Simulation summary

Calculations on intermetallic Sc₂RhNi [#123] with hybrid DFT (HSE06) yield an atomic volume of 16 Å³ per atom. Calculations on Ti₂TaC₃ (titanium tantalum carbide) [#164] with PET-OMat-S (machine-learned potential) (remark: without LO-TO splitting) yield a highest optical phonon frequency at Γ of 657 cm-1. Calculations on BaPtS (barium platinum sulfide) [#194] with DFT (r2SCAN) yield an electronic DOS in a window of about ±0.2 eV centered on the Fermi energy of 0.105 states/eV per atom. With DFT (r2SCAN), we obtain for MoNiGe₂ (molybdenum nickel germanide) [#99] (constrained to the MoNiCu₂ lattice) (remark: doubtful: the average over energy may be far from the value at the Fermi level itself, and can even change the other way) an electronic DOS in a window of about ±0.2 eV centered on the Fermi energy of 0.519 states/eV per atom. With DFT-PBEsol, we obtain for La₂InSi (lanthanum indium silicide) [#123] a softest optical mode frequency at q = 0 (negative if unstable) of 66.52 cm-1. With DFT-PBEsol, we obtain for Al₃PAsSb [#8] an electron effective mass m* of 0.32 m₀. Calculations on Hg₂Cd₃S₄Se [#160] (+2% isotropic strain within the (0001) plane) with Stillinger-Weber (force field) yield an energy relative to the unstrained structure of 7.537 meV/atom and a ⟨σ_∥⟩ (tension positive) of 2.304 GPa. With PBE0, we obtain for cadmium germanium phosphide chalcopyrite (+1% isotropic strain within the (001) plane) a calculated smallest valence-to-conduction band gap at the same k-point of 2.247 eV, an energy relative to the unstrained structure of 1.423 meV/atom and a ⟨σ_∥⟩ (tension positive) of 1.006 GPa. Measurements on unstrained CdGeP2 (I-42d) find a band gap of 1.8 eV.